Zr4CN [Cmmm, orthorhombic]
functional: AM05
mean atomic volume: 16 Å³/atom

TaNb5N6 [P-6m2, hexagonal]
functional: DFT (r2SCAN)
mean atomic volume: 11 Å³/atom

B3AlN3As [Pm]
functional: r²SCAN-L
mean atomic volume: 10 Å³/atom

Lu2TaNbSe8 [C2, monoclinic]
functional: DFT (r2SCAN)
mean atomic volume: 24 Å³/atom

MgTiRuIr [Imm2, orthorhombic]
functional: MACE-MPA-0 (machine-learned potential)
mean atomic volume: 15 Å³/atom

NbAs [R3m, rhombohedral]
functional: HSEsol
mean atomic volume: 17 Å³/atom
expt.: NbAs (I41md): volume 17.39 Å³/atom (diffraction)

HfTe2 [P-3m1, trigonal]
functional: BEEF-vdW
mean atomic volume: 32 Å³/atom

ZnHg5Se4Te2 [P3m1, trigonal]
functional: DFT (r2SCAN)
mean atomic volume: 30 Å³/atom